DFT results

Calculations on La$_{2}$Na$_{2}$O$_{6}$Pt [No. 5] with r²SCAN yield a volume of 13.5 Å³ per atom. With r²SCAN, we obtain for Y3Co8Cu [R3m] a volume of 14.6 Å³ per atom. With r²SCAN, we obtain for PtRh$_{5}$ [No. 65] a volume of 14.0 Å³ per atom. With r²SCAN, we obtain for Fe$_{2}$Pd$_{3}$Rh$_{3}$ [No. 47] a volume of 13.9 Å³ per atom. Calculations on Cl$_{2}$MoO [No. 8] with r2SCAN+U+rVV10 yield a volume of 19.9 Å³ per atom. With r²SCAN, we obtain for B$_{5}$Fe$_{3}$La$_{2}$ [No. 5] a volume of 13.0 Å³ per atom. With r²SCAN, we obtain for Ba$_{2}$PbTl [No. 11] a volume of 41.9 Å³ per atom. When AgPt3 (Pm-3m) is measured, the volume is 14.83 Å³/atom (diffraction). With r²SCAN, we obtain for AgPt$_{3}$ [No. 65] a volume of 15.6 Å³ per atom. In experiments on F6MnNb (R-3), the volume is 15.07 Å³/atom (4 K, diffraction). Calculations on F$_{6}$MnNb [No. 225] with r2SCAN+U yield a volume of 17.1 Å³ per atom. With r2SCAN+rVV10, we obtain for As$_{2}$Ba$_{3}$ [No. 164] a volume of 37.5 Å³ per atom. With r²SCAN, we obtain for LaNiSnSi [Cmcm] a volume of 20.8 Å³ per atom. With r²SCAN, we obtain for Be$_{2}$CaRb$_{2}$S$_{4}$ [No. 12] a volume of 22.8 Å³ per atom. Calculations on Co$_{2}$Ga$_{2}$Ir$_{2}$MnTi [No. 115] with r²SCAN yield a volume of 13.2 Å³ per atom. Calculations on Ni2Zn13 [P-1] with r²SCAN yield a volume of 13.7 Å³ per atom. Calculations on Cl$_{3}$FrPb [No. 127] with r2SCAN+rVV10 yield a volume of 35.3 Å³ per atom. Calculations on Ag$_{3}$BaGa [No. 42] with r²SCAN yield a volume of 24.1 Å³ per atom. Calculations on Al$_{16}$Pd$_{9}$Sr$_{2}$ [No. 71] with r²SCAN yield a volume of 17.0 Å³ per atom. Calculations on Fe$_{2}$W [No. 194] with r²SCAN yield a volume of 12.9 Å³ per atom. Calculations on C$_{5}$NZr$_{6}$ [No. 12] with r²SCAN yield a volume of 12.9 Å³ per atom. Calculations on SbSc$_{6}$Se$_{3}$ [No. 11] with r²SCAN yield a volume of 22.4 Å³ per atom. Calculations on Al$_{3}$MgSr [No. 119] with r²SCAN yield a volume of 23.6 Å³ per atom. With r2SCAN+U, we obtain for F$_{5}$Li$_{3}$Mn [No. 2] a volume of 10.2 Å³ per atom. Calculations on AuCH5SBr3 [P1] with r2SCAN+rVV10 yield a volume of 16.6 Å³ per atom. With r2SCAN+rVV10, we obtain for BaBi$_{2}$Sc [No. 12] a volume of 35.7 Å³ per atom.